BiSbSe2Te, sheet, biaxially strained in plane by +2%; PBE0@PBE; E_vac − E_CBM 4.60 eV
Fe2CoNi2 in I4mm; PBEsol; V/N 10.7 Å^3/atom
Al in P6/mmm; PBEsol; total density of states (TDOS) at E_F 0.448 states/eV per atom; ΔE vs. FCC 119.7 meV/atom
GeF2 in P212121, (100) biaxial strain, ε = -4.5%; LDA; V/N 14.2 Å^3/atom [experimental value: unstrained GeF2 (P212121): volume 16.73 Å³/atom (diffraction)]
Mo2S3Se, sheet, biaxially strained in plane by +0.5%; PBEsol+SOC; calculated direct band gap 1.479 eV
GaN, (0001) biaxial strain, ε = +0.75%; GFN1-xTB (tight binding); energy difference ΔE with respect to the unstrained lattice 0.966 meV/atom; mean in-plane stress σ_∥ (positive = tensile) 1.571 GPa
Ti2SeTe3 in P-3m1; PBE+D3(BJ); E_f -0.69 eV per atom
CoNiSn2 in Pmm2; r2SCAN; density of electronic states g(E) within roughly 0.2 eV on either side of the Fermi level 0.358 states/eV per atom; average band velocity magnitude at E_F 3.887 10⁵ m/s; spin polarization near E_F -1.33 %; maximum local spin moment 1.290 μ_B